DFT results

Crystal & Symmetry & System & Theory & Remark & Total magnetic moment per atom [μB per atom] & experimental value \\
\hline
LiDy₄ReCd₂ & R3̄m, no. 166 & - & DFT-PBEsol & - & 2.4 & - \\
VMn₃O₈ & Pmmm, no. 47 & +1.5% biaxial strain parallel to (010) & DFT-PBEsol & doubtful & 0.3 & - \\
KLuFe6O8 & R-3 & - & DFT-r2SCAN & - & 0.0 & - \\
MgCrPBr & Pmm2, no. 25 & [010], [001] shear strain component = +3% & DFT (LDA) & - & 1.0 & - \\
Mg6CuMnO8 & P4/mmm & - & DFT-r2SCAN & - & 0.3 & - \\
Bi₂TiAlO₆ & Amm2, no. 38 & - & DFT-PBEsol & - & 0.1 & - \\
Ba₂AsVO₆ & P4/mmm, no. 123 & lattice fixed to that of Ba₂SbVO₆ & DFT-r2SCAN & - & 0.0 & - \\
Cu2MnSn & Cmcm & -1.5% biaxial strain in the (100) plane & WC & - & 0.9 & unstrained Cu2MnSn (Fm-3m): saturation moment per atom 1.028 μB (saturation magnetisation) \\
TiVO₄ & Cmmm, no. 65 & - & PBE+U & - & 0.2 & - \\
Fe₂CoNi & I4̄m2, no. 119 & - & DFT-PBEsol & - & 1.8 & - \\
MoCo₂Al & Fm3̄m, no. 225 & uniaxial strain ∥ [001]: -1.5% & DFT-r2SCAN & - & 0.7 & - \\
Ba₂LaCr₃O₉ & C2, no. 5 & - & DFT-r2SCAN & - & 0.5 & - \\